DFT results

| crystal | space group | case | lab value | theory | remark | cell volume per atom [Å³/atom] |
|---|---|---|---|---|---|---|
| YOs2Si2 | I4/mmm, no. 139 | - | - | PET-OMat-S (machine-learned potential) | - | 16.9 |
| LiAg3Ir2O6 | C2/m, no. 12 | under uniaxial strain of -1% in the [010] direction | unstrained LiAg3Ir2O6 (C2/m): volume = 12.60 Å³/atom (298 K, diffraction) | MACE-MPA-0 (machine-learned potential) | - | 13.0 |
| CdSn2CuO4 | P4mm | - | - | optB88-vdW | - | 16.8 |
| Al2PSb | R3m | -0.5% biaxial strain in the (10-10) plane | - | PET-OMAD-S (machine-learned potential) | - | 24.3 |
| TiV3O8 | Cmmm, no. 65 | - | - | PET-OMat-S (machine-learned potential) | - | 10.4 |
| Pt3PdGeSi3 | Pm, no. 6 | under biaxial strain of +0.5% in the (010) plane | - | AM05 | - | 15.1 |
| InGaNSb | Pmm2 | - | - | MACE-MPA-0 (machine-learned potential) | doubtful: it relaxed to a cell whose proportions differ from the given one's by over 8% | 21.5 |
| tellurium | Pbam, no. 55 | pressure: 4 GPa | Te (P3121) at ambient pressure: volume = 33.99 Å³/atom (diffraction) | PET-OMAD-S (machine-learned potential) | - | 29.0 |
| Cu2NiSn | Amm2, no. 38 | under uniaxial strain of +2.25% in the [100] direction | unstrained Cu2NiSn (Fm-3m): volume = 13.26 Å³/atom (diffraction) | PBEsol | - | 13.4 |
| MnPd2Sb | P4/mmm, no. 123 | ferromagnetic (110) planes stacked antiferromagnetically | MnPd2Sb (Fm-3m): volume = 16.48 Å³/atom (diffraction) | PBE | - | 16.8 |
| zinc-blende cadmium monosulfide | F-43m, no. 216 | - | volume = 24.81 Å³/atom (diffraction) | PBE+D3 | - | 24.8 |
| monoclinic dicopper tin trisulfide | - | under biaxial strain of -1.6% in the (100) plane | unstrained Cu2SnS3 (Cc): volume = 20.11 Å³/atom (diffraction) | MACE-MPA-0 (machine-learned potential) | - | 19.9 |
| Al2InGa3As6 | P31m, no. 157 | - | - | MACE-MPA-0 (machine-learned potential) | - | 24.6 |
| ordered Sn0.1Si0.4Ge0.5 | I-4, no. 82 | under uniaxial strain of +1% in the [001] direction | - | r2SCAN | - | 22.7 |
| Zr3N2O3 | Cmc21, no. 36 | under biaxial strain of -0.75% in the (001) plane | - | PBE | - | 14.4 |
| diindium trioxide | R-3, no. 148 | - | In2O3 (R-3c): volume = 12.61 Å³/atom (diffraction) | LDA | - | 13.1 |
| LiCuTi4S8 | F-43m | -2% uniaxial strain along [111] | - | PET-OMAD-S (machine-learned potential) | - | 17.4 |
| ZrCo6Ge6 | P6/mmm, no. 191 | under biaxial strain of +3% in the (0001) plane | unstrained ZrCo6Ge6 (P6/mmm): volume = 13.32 Å³/atom (diffraction) | PET-MAD-S 1.6 (machine-learned potential) | - | 13.5 |
| TiSiO4 | Cmmm | -0.5% biaxial strain in the (001) plane | - | r2SCAN | - | 9.0 |
| BaSc2TiO6 | R32, no. 155 | - | - | MACE-MPA-0+D3(BJ) (machine-learned potential) | - | 13.3 |
| HfGeSn3S5Se5 | P3m1 | - | - | PBE+D3(BJ) | - | 23.0 |
| BaZn | Pm-3m, no. 221 | - | - | PBEsol | - | 31.7 |
| ordered In0.75Ga0.25Se | P3m1, no. 156 | under biaxial strain of -2% in the (0001) plane | - | PET-OMAD-S+D3(BJ) (machine-learned potential) | - | 25.6 |
| Cs4TlVP4 | I222, no. 23 | - | - | SevenNet-0 (machine-learned potential) | - | 37.2 |